| formula | symmetry | case | method | remark | highest zone-center phonon [cm-1] | observed |
|---|---|---|---|---|---|---|
| orthorhombic Co1 Hf2 N1 | Cmcm, orthorhombic | - | PBEsol | without LO-TO splitting | 507 | - |
| Hg3ZnS2Te2 | Pmm2 | - | Stillinger-Weber (force field) | without LO-TO splitting | 409 | - |
| CaGe | Cmcm | +3% biaxial strain in the (001) plane | PBEsol | without LO-TO splitting | 215 | - |
| orthorhombic P1 Rb1 S3 | Immm, orthorhombic | - | PBEsol | without LO-TO splitting | 650 | - |
| Cs2Zn2AsSb | P-6m2 | - | PET-OMat-S (machine-learned potential) | without LO-TO splitting | 211 | - |
| monoclinic Ag2 S3 Sc2 Se1 | C2, monoclinic | +1% isotropic strain within the (001) plane | r2SCAN | without LO-TO splitting | 347 | - |
| monoclinic Br2 Nb1 Se2 | C2/m, monoclinic | constrained to the NbSe2I2 lattice | PET-OMAD-S+D3(BJ) (machine-learned potential) | doubtful: it relaxed to a cell whose proportions differ from the given one's by over 8%; without LO-TO splitting | 331 | - |
| rhombohedral ordered InSe0.75S0.25 | R3m, rhombohedral | +1% isotropic strain within the (0001) plane | r2SCAN+D3(BJ) | without LO-TO splitting | 260 | - |
| cubic C1 O2 | Pa-3, cubic | - | vdW-DF2 | without LO-TO splitting | 2295 | C1 O2 (alpha-C1 O2 (cubic), Pa-3): highest zone-centre phonon 2344 cm⁻¹ (film, 65 K, infrared transmission spectroscopy) |
| Sr3Al2As4 | C2/c | - | r2SCAN | without LO-TO splitting | 346 | - |
| θ-Al2O3 | - | +1% isotropic strain within the (001) plane | r2SCAN | without LO-TO splitting | 838 | unstrained Al2O3 (corundum, R-3c): highest zone-centre phonon 751 cm⁻¹ (ceramic, Raman backscattering) |
| rhombohedral H6 La1 Os1 | R-3m, rhombohedral | - | MACE-MPA-0 (machine-learned potential) | doubtful: it relaxed to a cell whose proportions differ from the given one's by over 8%; without LO-TO splitting | 1899 | - |
| Cs3TeO4H | P-43m | - | r2SCAN | without LO-TO splitting | 782 | - |
| monoclinic Ni1 V5 | P2/m, monoclinic | +0.5% isotropic strain within the (001) plane | MEAM (force field) | without LO-TO splitting | 318 | - |
| rhombohedral B2 O6 Pb1 Si1 | R-3, rhombohedral | - | r2SCAN | without LO-TO splitting | 1257 | - |
| AgAlO2 | P63/mmc | +3% uniaxial strain along [0001] | r2SCAN | without LO-TO splitting | 782 | unstrained AgAlO2 (3-layer polytype, R-3m): highest zone-centre phonon 711 cm⁻¹ (powder, Raman) |